Ga2Al3P2As3 (space group Imm2), (100) surface, 8.0 Å film; GGA-PBE; electron affinity χ 4.12 eV
AuIn2, (111) film, about 11 Å thick; r²SCAN; workfunction 4.19 eV
orthorhombic GaAl<sub>3</sub>P<sub>3</sub>As (space group Pmm2, #25), neutral vacant Al site (site 3 of 3), 32 atoms per supercell; GGA-PBE (remark: doubtful: the cell, or its vacuum, may be too small for this result); cell spin magnetic moment 0.993 μ_B; largest local spin magnetic moment μ<sub>spin</sub> 0.153 μ_B
hexagonal HfMoN<sub>2</sub>(11-20) slab (space group P-6m2, #187), d<sub>slab</sub> = 7.2 Å; PW91; workfunction 2.70 eV
TlGaS2 (space group P3m1), sheet, 2 layers; PET-MAD-S 1.6+D3(BJ) (machine-learned potential); energy of cleavage 0.35 J m-2
cubic Mg<sub>3</sub>Sc(111) slab (space group Pm-3m, #221), d<sub>slab</sub> = 5.2 Å; r²SCAN; workfunction 3.86 eV
rock-salt indium nitride(001) slab (space group Fm-3m, #225), d<sub>slab</sub> = 14.0 Å; GGA-PBE (remark: doubtful: it includes the strain energy of another functional's geometry); E<sub>surf</sub> 0.68 J m-2
orthorhombic ordered Hf<sub>0.75</sub>Ti<sub>0.25</sub>O<sub>2</sub> (space group C222, #21); GGA-PBE; unit-cell parameter a 5.603 Å; unit-cell edge length b 10.43 Å; c lattice constant 5.610 Å
tetragonal Hf<sub>2</sub>TiCN<sub>2</sub> (space group I4/mmm, #139), neutral C-on-N antisite, 30-atom supercell, referenced to the pure elements; r²SCAN; ΔE<sub>f</sub> 1.59 eV
monoclinic ZrSnS<sub>4</sub> (space group P2/m, #10), two-dimensional (2D) nanosheet, 4L; rev-vdW-DF2; workfunction 6.73 eV
tetragonal Nb<sub>4</sub>N<sub>5</sub> (space group I4/m, #87); GGA-PBEsol; N(E) within ~0.4 eV of E<sub>F</sub> 0.241 states/eV per atom
antifluorite magnesium germanide; PW91 (remark: doubtful: it includes the strain energy of another functional's geometry); formation energy -0.30 eV/atom; vs measured: formation enthalpy -27.53 kcal/mol (298 K)
trigonal TiMoC(11-20) slab (space group P3m1, #156), d<sub>slab</sub> = 7.5 Å; RPBE (remark: doubtful: it includes the strain energy of another functional's geometry); E<sub>surf</sub> 2.75 J m-2
hexagonal silicon carbide (SiC) (space group P6<sub>3</sub>/mmc, #194), (10-10) face, d<sub>slab</sub> = 9.9 Å; DFT-LDA; workfunction 6.14 eV; vs measured: SiC (phase not stated): work function 3.5 eV (apparent (Richardson) work function, thermionic emission)
trigonal ordered In<sub>0.5</sub>Ga<sub>0.5</sub>N (space group P3m1, #156); DFT-LDA; computed maximum gap around the Fermi energy 0.354 eV; computed energy separation between the highest filled and lowest empty states 0.354 eV; vs measured: In0.5Ga0.5N (alloy, wurtzite, P63mc): band gap 1.75 eV (film, 295 K, optical absorption)
orthorhombic TiAlAs (space group Fdd2, #43); PET-OMat-S (machine-learned potential); bulk modulus 109 GPa
rhombohedral ordered Ge<sub>0.75</sub>Si<sub>0.25</sub> (space group R3m, #160), P-on-Si substitution, 1 of 7 replaced; MACE-MPA-0 (machine-learned potential); energy of substitution -0.05 eV
tetragonal Ta<sub>3</sub>Ga<sub>2</sub> (space group P4/mbm, #127), Pb-on-Ga substitution, 1 of 12 replaced; GGA-PBE (remark: doubtful); energy of substitution 2.71 eV
rhombohedral WRu(11-20) slab (space group R-3m, #166), d<sub>slab</sub> = 6.9 Å; GGA-PBEsol; workfunction 4.34 eV
D019 Ti<sub>3</sub>Sn(0001) slab (space group P6<sub>3</sub>/mmc, #194), d<sub>slab</sub> = 7.0 Å; PW91; N(E) within ~0.2 eV of E<sub>F</sub> 1.994 states/eV per atom
LaMnAs, (100) film, about 8 Å thick (on the ordered crystal's own axes); GGA-PBEsol; computed band gap E<sub>g</sub> 0.00 eV
rhombohedral CdInAlO<sub>4</sub> (space group R3m, #160); GGA-PBE; Θ<sub>D</sub> (elastic) 368.3 K
monoclinic AlB<sub>5</sub>N<sub>6</sub> (space group Cm, #8), neutral O interstitial, 36-atom supercell, referenced to the pure elements; SevenNet-0 (machine-learned potential) (remark: doubtful: it includes the strain energy of another functional's geometry); ΔE<sub>f</sub> 0.31 eV
trigonal Al<sub>6</sub>As<sub>2</sub>PSb<sub>3</sub> (space group P31m, #157); GGA-PBEsol (remark: doubtful: the gap is so narrow that the bands may be inverted); m<sub>e</sub>* 0.12 m_e
orthorhombic IrPdSi<sub>2</sub> (space group Pmn2<sub>1</sub>, #31); PET-MAD-S 1.6 (machine-learned potential); cell volume per atom 14.4 Å³/atom
rhombohedral HfZnO<sub>3</sub> (space group R32, #155), neutral F interstitial, 40 atoms per supercell; DFT-LDA (remark: doubtful: the moment doesn't fit the electron count, so bands are partly filled on this k-mesh); cell spin magnetic moment 0.836 μ_B; largest local spin magnetic moment μ<sub>spin</sub> 0.140 μ_B
monoclinic MnFe<sub>5</sub>(100) slab (space group C2/m, #12), d<sub>slab</sub> = 3.4 Å; MEAM (force field); E<sub>surf</sub> 2.29 J m-2
rhombohedral Ga<sub>2</sub>AlInO<sub>6</sub> (space group R3, #146), Pb-on-In substitution, 1 of 4 replaced; GGA-PBEsol; cell spin magnetic moment 0.924 μ_B; largest local spin magnetic moment μ<sub>spin</sub> 0.228 μ_B
hexagonal barium cobaltite, neutral vacant O site, 30 atoms per supercell; r²SCAN; mean outward displacement of first-shell atoms from the defect site 0.107 Å; largest host-atom relaxation distance 0.156 Å
orthorhombic ordered Mg<sub>0.875</sub>Zn<sub>0.125</sub>S (space group Cmmm, #65), Ag-on-Mg substitution (site 1 of 4), 1 of 21 replaced; GGA-PBEsol; energy of substitution 3.78 eV
BaCuB2O5 (space group C2); optB88-vdW; largest local spin magnetic moment μ<sub>spin</sub> 0.554 μ_B
orthorhombic NbW<sub>3</sub>Se<sub>8</sub> (space group Pmm2, #25); GFN1-xTB (tight binding); cell volume per atom 18.5 Å³/atom